DFT results

Formula & Space group & Case & Theory & Remark & Result & measured \\
\hline
orthorhombic NbMo$_{2}$ & Cmcm & - & SevenNet-l3i5 (machine-learned potential) & - & V/N 16.6 Å^3/atom & - \\
Cd2HfSnO6 & R3 & - & GW (G₀W₀@HSE06) & - & calculated E$_{gap}$ 4.02 eV & - \\
Al4Br4S2SeTe & #1 & - & DSH & - & calculated E$_{gap}$ 5.14 eV & - \\
KGaPH & P3m1 & - & PBEsol & - & c$_{33}$ 41.44 GPa; c$_{44}$ 24.36 GPa; VRH Poisson's ratio 0.223; isotropic aggregate V$_{P}$ 4.973 km s⁻¹; transverse sound velocity v$_{t}$ of the polycrystalline aggregate 2.968 km s⁻¹; elastic-constant Debye temperature T$_{D}$ 363.1 K & - \\
tetragonal CeAgO & P4/nmm & - & MACE-MPA-0 (machine-learned potential) & without LO-TO splitting & maximum zone-center phonon frequency (no LO-TO splitting) 378 1/cm & - \\
SrPbCl4 & P4/mmm & on the lattice of BaPbCl4 & r2SCAN & - & average ε$_{∞}$ 3.365; static refractive index n(0) averaged over directions 1.835; refractive index difference n$_{e}$ − n$_{o}$ -0.033 & - \\
tetragonal TiZr$_{2}$ & I4/mmm & - & r2SCAN & - & enthalpy of formation 0.08 eV/atom & - \\
cubic Ba$_{2}$TiPtO$_{6}$ & Fm$\bar{3}$m & - & PET-OMat-S (machine-learned potential) & - & V/N 13.3 Å^3/atom & - \\
orthorhombic stannous sulfide & Pnma & - & HISS & - & lowest optical phonon frequency at Γ (imaginary shown as negative) 41.28 1/cm & - \\
WRh & Pmma & +1.2% biaxial strain in the (010) plane & HSE06 & - & calculated E$_{gap}$ 0.00 eV & unstrained WRh (phase not stated): band gap = 0 eV (a metal, no gap) \\
Cs3TlF4 & R3m & +1% biaxial strain in the (0001) plane & PET-MAD-S 1.6 (machine-learned potential) & - & lowest optical phonon frequency at Γ (imaginary shown as negative) 24.50 1/cm & - \\
tetragonal TiVN & P4/nmm & - & HSE06 & without LO-TO splitting & maximum zone-center phonon frequency (no LO-TO splitting) 640 1/cm & - \\
LiCa2NSe & P4/mmm & on the lattice of LiCa2NTe & PBEsol & - & calculated E$_{gap}$ 0.84 eV & - \\
In2TeSe & R3m & - & PBEsol+D3 & - & G$_{VRH}$ 15.68 GPa; Young's modulus (Voigt–Reuss–Hill average) 40.43 GPa; c$_{11}$ 61.01 GPa; c$_{12}$ 21.76 GPa; c$_{13}$ 20.09 GPa; c$_{33}$ 45.54 GPa & - \\
wurtzite AlN & P63mc & +1% uniaxial strain along [0001], other dimensions held & MEAM (force field) & without LO-TO splitting & maximum zone-center phonon frequency (no LO-TO splitting) 789 1/cm & AlN (F-43m): highest zone-centre phonon = 646 cm⁻¹ (film, infrared spectroscopic ellipsometry) \\
monoclinic ZnHgWO$_{4}$ & Cc & - & r2SCAN & - & mean Zn–neighbor distance (4 nearest neighbors) 2.094 Å; mean Hg–neighbor distance (4 nearest neighbors) 2.669 Å & - \\
orthorhombic CoPdNi$_{4}$ & Cmmm & - & WC & - & magnetization M 0.79 μB/atom & - \\
tetragonal BaCoNiAs$_{2}$ & I$\bar{4}$m2 & - & HSE06 & doubtful: it relaxed to a cell whose proportions differ from the given one's by over 8% & V/N 20.4 Å^3/atom & - \\
orthorhombic GdNi$_{4}$Sn & Cmmm & - & HSE12 & - & magnetization M 1.64 μB/atom & - \\
Ag2P2O7 & C2/m & +3.38% shear strain between [001] and [010] & r2SCAN & - & energy relative to the unstrained structure 1.933 meV/atom; shear stress component 1.418 GPa & - \\
monoclinic PbGe$_{2}$Te$_{3}$ & Cm & +2% (001) biaxial strain, out-of-plane dimension fixed & r2SCAN & - & lowest optical phonon frequency at Γ (imaginary shown as negative) 46.56 1/cm & - \\
tetragonal ZrAgGe$_{2}$ & P4/nmm & - & HSE06 & doubtful & near-Fermi-level density of states (DOS, window half-width ≈ 0.2 eV) 0.301 states/eV per atom & - \\
cubic Mo$_{6}$PtCu & Pm$\bar{3}$ & - & PBEsol & - & K$_{0}$ 275 GPa & - \\
CsCl-type cobalt monosilicide & Pm$\bar{3}$m & biaxially strained by -2.25% in the (001) plane & WC & - & calculated E$_{gap}$ 0.00 eV & - \\